In experiments on Si3N4 (amorphous), the electron mass is 0.5 m_e (film, approximate value). DFT-PBEsol predicts that β-Si3N4 in P6_3/m, hexagonal has an average electron effective mass of 0.50 mₑ.

PBE+D3(BJ) gives Sc2TeSe in P3m1, trigonal (under uniaxial strain of -1.5% in the [1-100] direction) a theoretical Eg of 0.0 eV.

Experiment gives unstrained BaBr2 (Pnma) a bulk modulus of 38.6 GPa. DFT-PBEsol gives BaBr2 in P-62m, hexagonal (lattice fixed to that of BaCl2) an incompressibility of 61 GPa.

DFT-PBEsol gives FeTi2S4 in C2/m, monoclinic (under biaxial strain of +1% in the (001) plane) an E_strain of 2.091 meV atom⁻¹ and a mean in-plane stress σ∥ (positive = tensile) of 2.505 GPa.

DFT-PBEsol gives K2ZnO2 in Immm, orthorhombic (remark: without LO-TO splitting) a highest optical phonon frequency at Γ of 502 1/cm.

HSE06@PBE predicts that Li2CaSiO4 in P3_121, trigonal (ε = +2.4% along [0001], all other strain components zero) has a theoretical Eg of 6.6 eV.

DFT-PBE predicts that MoAs in P6_3/mmc, hexagonal has a formation energy of -0.2 eV per atom.

DFT-PBEsol gives Li8PbO6 in R-3, rhombohedral (under +2.25% shear between [1-100] and [0001]) a static εr of 12.

DFT (LDA) predicts that LaYBr3Cl3 in P-6, hexagonal (under biaxial strain of +2.25% in the (0001) plane, other dimensions fixed) (remark: doubtful) has a harmonic average of the effective mass of holes over crystal directions of 1.053 mₑ.

Experiment gives Li2SrTa2O7 (I4/mmm) a band gap of 3.9 eV (powder, diffuse reflectance). HSE06@PBE gives Li2SrTa2O7 in I4/mmm, tetragonal a theoretical Eg of 4.0 eV.

PW91 gives SbNbSe2Te2 in P-6m2, hexagonal (remark: doubtful: it includes the strain energy of another functional's geometry) a formation energy of -0.3 eV per atom.

DFT (LDA) predicts that Ti3VS8 in P2/m, monoclinic has a net spin moment of 0.0 μB per atom.

DFT-r2SCAN gives InGaN2 in P3m1, trigonal an average volume per atom of 14 Å3/atom.

PET-OMat-S (machine-learned potential) predicts that Al2CTe in R3m (+4.5% shear strain between [1-100] and [0001]) has a minimum optical phonon frequency ω_min at the Γ point (imaginary modes negative) of 107.6 1/cm.

DFT-PBE gives a 2D slab of MoReSe4 (lattice fixed to that of MoReS4) a mean distance to the closest neighbouring atom of 2.516 Å, a distance between the outermost atomic planes of 3.692 Å and an average distance from the Se site to its 3 nearest neighbors of 2.535 Å.

MACE-MPA-0 (machine-learned potential) predicts that SnSSe in Cc, monoclinic (under uniaxial strain of +0.8% in the [010] direction) has an average volume per atom of 31 Å3/atom.

MEAM (force field) predicts that Pd3Ni5 in P2/m has an incompressibility of 187 GPa.

LAK predicts that Zr2Rh in I4/mcm (-0.75% biaxial strain in the (001) plane) has a mean density of states in a window of roughly ±0.2 eV centred on EF of 1.202 states/eV per atom.

DFT-PBE gives SnSiC2 in P6_3mc, hexagonal (under +4.5% shear between [1-100] and [0001]) (remark: doubtful) an average electron effective mass of 0.32 mₑ.

MACE-MPA-0 (machine-learned potential) gives Cu6TaVSe8 in P-4m2, tetragonal (under biaxial strain of -1% in the (001) plane) an E_strain of 1.109 meV atom⁻¹ and a mean in-plane stress σ∥ (positive = tensile) of -0.781 GPa.

PET-OMat-S (machine-learned potential) gives TaNbC2 in P-6m2, hexagonal an incompressibility of 288 GPa.

DFT-PBE predicts that Nb2Zr3Al in R32, rhombohedral has a mean density of states in a window of roughly ±0.2 eV centred on EF of 1.137 states/eV per atom.

DFT-r2SCAN gives BaSrZr2O6 in Imm2 (at 8 GPa) an a-axis length of 5.797 Å, a unit cell dimension b of 8.153 Å, a unit-cell edge length c of 5.832 Å, a density of 6.065 g/cm³, a mean distance to the closest neighbouring atom of 2.169 Å and a minimum distance from Sr to its nearest neighbors of 2.514 Å.

DFT (LDA) predicts that a 2D slab of PbCl2 (lattice fixed to that of PbBr2) has an ionisation energy of 7.3 eV.